First-principles data

Within GGA-PBEsol, Mo2S3Se [Imm2, orthorhombic] is found to have an enthalpy of formation of -0.70 eV per atom.

TaNi6Sn [P4/mmm, tetragonal] (under biaxial strain of +2% in the (110) plane) was studied in r²SCAN, where its theoretical electronic band gap equals 0.00 eV.

SnGe4Se4Te [R3m, rhombohedral] (under biaxial strain of +1.5% in the (0001) plane) was studied in r²SCAN, where its out-of-plane strain ε⊥ for the (0001) orientation equals -2.283 %.

Within revTPSS, CaLa2GeN [P4/mmm, tetragonal] is found to have a mean density of states in a window of roughly ±0.2 eV centred on EF of 0.452 states/eV per atom.

Within r2SCAN+rVV10, Ti5Mo [Cmmm] is found to have a mean density of states in a window of roughly ±0.2 eV centred on EF of 1.231 states/eV per atom.

As measured, LuNi2B2C (I4/mmm) has a resistivity of 46.8 μΩ cm (single crystal, in the basal plane, 295 K, in-plane resistivity), a resistivity of 36 μΩ cm (single crystal, 300 K, dc transport) and an electron–phonon coupling constant of 1.14 (single crystal, by McMillan's formula, from Tc and the Debye temperature). Within r²SCAN, LuNi2B2C [I4/mmm] is found to have a phonon-limited basal-plane resistivity at 300 K of 46.80 uOhm cm, a phonon contribution to the c-axis resistivity at 300 K of 48.18 uOhm cm, an e-ph coupling constant of 1.377 and a conduction-electron mean free path at 300 K of 2.717 nm.

Within GFN1-xTB (tight binding), Al4NP3 [P3m1, trigonal] is found to have a compression modulus of 73 GPa.

Within WC, CaV2O4 [Fd-3m] is found to have a magnetic moment of 0.57 μ_B/atom.

Zr8Co2NiPt [P422] was studied in PET-OMat-S (machine-learned potential), where its G_VRH equals 21.53 GPa, its Young's modulus (Voigt–Reuss–Hill average) equals 60.83 GPa, its C11 equals 152.4 GPa, its C12 equals 130.0 GPa, its C13 equals 89.21 GPa and its C33 equals 138.6 GPa.

Within GGA-PBEsol, RbKGaF5 [Pmmm, orthorhombic] is found to have a θD^el of 244.2 K.

MgCd2Zn2Se5 [I-4m2, tetragonal] was studied in r²SCAN, where its frequency of the lowest Γ-point optical mode (negative values denote imaginary frequencies) equals 35.91 cm^-1.

CsKSeF6 [P312, trigonal] was studied in GGA-PBEsol, where its CBM effective mass equals 2.42 mₑ.